First-principles data

| Compound | Space group | System | Method | E_vac − EF [eV] | measured |
|---|---|---|---|---|---|
| PtPdSi (1 0 0) surface | C2/m, #12 | slab thickness = 13.1 Å | DFT-PBEsol | 4.83 | - |
| CaCO | I4mm | (100) surface, 5.4 Å film | DFT-PBE | 2.59 | - |
| carbon (C) | Fmmm, #69 | 2D form, thickness 1 layer | rev-vdW-DF2 | 4.40 | C (graphene monolayer, P63/mmc): work function 4.65 eV (monolayer, ultraviolet photoemission spectroscopy) |
| Ca3Hg2 (1 0 0) surface | P4/mbm, #127 | slab thickness = 4.2 Å | DFT-PBEsol | 3.06 | - |